{"compound": "tetragonal HfTa2Nb2N5", "space_group": "#139", "system": "I4mm atomic arrangement with 0% mixed pairs", "method": "DFT-LDA", "remark": "doubtful: it includes the strain energy of another functional's geometry", "energy measured from that of the I4mm ordering with an unlike-pair fraction of 40% [meV/atom]": 14.27}
{"compound": "NiAl3", "space_group": "R-3m", "system": "+1.5% biaxial strain in the (0001) plane", "method": "EAM (force field)", "atomic volume [Å3/atom]": 14.4}
{"compound": "NaCl-type scandium phosphide", "method": "DFT (PBE)", "bulk elastic modulus [GPa]": 98}
{"compound": "tetragonal ordered Li3OCl0.5Br0.5", "space_group": "#123", "system": "+2% (001) biaxial strain, out-of-plane dimension fixed", "method": "TPSS", "calculated lowest direct bandgap [eV]": 4.758}
{"compound": "pyrite-type HInO2", "system": "initialized in the P213 phase", "method": "SevenNet-l3i5 (machine-learned potential)", "formation energy [eV atom⁻¹]": -1.34}
{"compound": "rhombohedral GaAlSe3", "space_group": "#148", "method": "DFT-LDA", "remark": "doubtful", "density of states N(E) averaged over approximately EF ± 0.2 eV [states/eV per atom]": 0.012}
{"compound": "rhombohedral Sb2Te3 (antimony(III) telluride)", "space_group": "#166", "method": "PBE+D3(BJ)", "density [g/cm^3]": 6.614, "mean nearest-neighbour distance [Å]": 3.035, "lattice parameter along the a axis [Å]": 4.275, "unit-cell parameter c [Å]": 29.81, "mean Sb-site bond distance (CN = 6) [Å]": 3.079, "experimental value": "density = 6.5 g/cm³ (rhombohedral), a = 4.256, c = 30.363 Å (rhombohedral tetradymite, 300 K, hexagonal setting, powder XRD)"}
{"compound": "barium monoferrite (BaFe2S4)", "space_group": "#87", "system": "(001) plane strained biaxially by +0.8%", "method": "MACE-MPA-0 (machine-learned potential)", "atomic volume [Å3/atom]": 20.9}
{"compound": "orthorhombic NbWO4", "space_group": "#65", "method": "DFT (PBEsol)", "formation energy [eV atom⁻¹]": -2.29}
{"compound": "cubic ScLiSn", "space_group": "#216", "method": "PET-MAD-S 1.6 (machine-learned potential)", "longitudinal wave velocity of the polycrystalline aggregate [km s⁻¹]": 4.440, "isotropic aggregate VS [km s⁻¹]": 2.458, "Debye temperature (elastic) [K]": 295.8}
{"compound": "InGaNAs", "space_group": "R3m", "system": "-2% biaxial strain in the (11-20) plane", "method": "PET-OMat-S (machine-learned potential)", "atomic volume [Å3/atom]": 19.3}
{"compound": "BeZnS2", "space_group": "R3m", "system": "+3% biaxial strain in the (0001) plane", "method": "PBE+U", "atomic volume [Å3/atom]": 18.2}
{"compound": "hexagonal NbTi2MoS8", "space_group": "#187", "method": "PBE+D3(BJ)", "density of states N(E) averaged over approximately EF ± 0.4 eV [states/eV per atom]": 0.405}
{"compound": "cubic VPtSi", "space_group": "#216", "method": "DFT (PBEsol)", "lowest optical phonon frequency at Γ (imaginary shown as negative) [cm⁻¹]": 253.4}
{"compound": "hexagonal MnNiP", "space_group": "#189", "system": "(10-10) plane strained biaxially by +0.8%", "method": "PET-OMat-S (machine-learned potential)", "energy difference ΔE with respect to the unstrained lattice [meV/atom]": 1.146, "mean in-plane stress (negative in compression) [GPa]": 1.891}
{"compound": "Cd5HgSe6", "space_group": "P-3m1", "method": "PET-OMAD-S (machine-learned potential)", "atomic volume [Å3/atom]": 22.4}